{"compound": "lanthanum aluminum nitride (LaAl7N8)", "space_group": "#123", "method": "vdW-DF-C09", "DOS within ~0.4 eV of E_F [states/eV per atom]": 0.077}
{"compound": "palladium sulfide (PdS2)", "space_group": "#61", "method": "LAK", "DOS within ~0.4 eV of E_F [states/eV per atom]": 0.140}
{"compound": "zirconium tungsten nitride (ZrW5N6)", "space_group": "#162", "method": "DFT-r2SCAN", "DOS within ~0.4 eV of E_F [states/eV per atom]": 0.421}
{"compound": "TaWCrAsP2", "space_group": "Cm", "system": "on the lattice of TaWMoAsP2", "method": "SCAN", "DOS within ~0.4 eV of E_F [states/eV per atom]": 0.516}
{"compound": "ordered NiGe0.375Si0.625", "space_group": "#6", "method": "DFT-PBEsol", "DOS within ~0.4 eV of E_F [states/eV per atom]": 0.281}
{"compound": "WTi2VO8", "space_group": "C2/m", "method": "PW91", "DOS within ~0.4 eV of E_F [states/eV per atom]": 0.500, "spin polarisation in the vicinity of the Fermi level [%]": 44.88, "max. atomic spin moment m_s [μB]": 1.748}
{"compound": "SrRuO3", "space_group": "Pnma", "system": "-1% uniaxial strain along [001]", "method": "DFT-PBE", "DOS within ~0.4 eV of E_F [states/eV per atom]": 0.831}
{"compound": "TaNbC2", "space_group": "P-6", "system": "on the lattice of TaNbN2", "method": "DFT-PBE", "DOS within ~0.4 eV of E_F [states/eV per atom]": 0.575}
{"compound": "ordered Ta0.5Nb0.5O2", "space_group": "#14", "system": "uniaxial strain ∥ [100]: +3%", "method": "DFT-r2SCAN", "DOS within ~0.4 eV of E_F [states/eV per atom]": 0.397, "total energy per atom referenced to zero strain [meV per atom]": 6.744, "σ (uniaxial, tension positive) [GPa]": 6.298}
{"compound": "ordered Hf0.5Zr0.5Si1.5Ge0.5", "space_group": "#8", "system": "lattice fixed to that of HfTiSi3Ge", "method": "DFT-PBEsol", "DOS within ~0.4 eV of E_F [states/eV per atom]": 0.249}
{"compound": "L10 CoPt", "system": "FM state", "method": "DFT (LDA)", "DOS within ~0.4 eV of E_F [states/eV per atom]": 1.272, "spin polarisation in the vicinity of the Fermi level [%]": -56.27, "max. atomic spin moment m_s [μB]": 1.835, "lab value": "CoPt (P4/mmm): ordered moment = 1.7 μB (for Co, on a powder)"}
{"compound": "hafnium tantalum niobium carbide (HfTa2Nb2C5)", "space_group": "#1", "system": "ordered, space group Cm", "method": "DFT-PBE", "DOS within ~0.4 eV of E_F [states/eV per atom]": 0.314}
{"compound": "intermetallic Mn3FeNi12", "space_group": "#123", "system": "+3% equibiaxial strain in (001)", "method": "DFT-PBEsol", "DOS within ~0.4 eV of E_F [states/eV per atom]": 0.956, "spin polarisation in the vicinity of the Fermi level [%]": 1.86, "max. atomic spin moment m_s [μB]": 3.010}
{"compound": "C14 Laves phase TiFe2", "method": "DFT-PBE", "DOS within ~0.4 eV of E_F [states/eV per atom]": 1.120, "spin polarisation in the vicinity of the Fermi level [%]": -7.30, "max. atomic spin moment m_s [μB]": 1.718, "lab value": "ordered moment = 1.4 μB (for Fe, the largest, on the 6h site, at 4 K)"}
{"compound": "yttrium iron boride (Y3FeB7)", "space_group": "#63", "method": "DFT-PBEsol", "DOS within ~0.4 eV of E_F [states/eV per atom]": 0.280}
{"compound": "ordered Sn1.5Ge0.5C", "space_group": "#156", "system": "P = 8 GPa", "method": "DFT-PBEsol", "DOS within ~0.4 eV of E_F [states/eV per atom]": 0.179}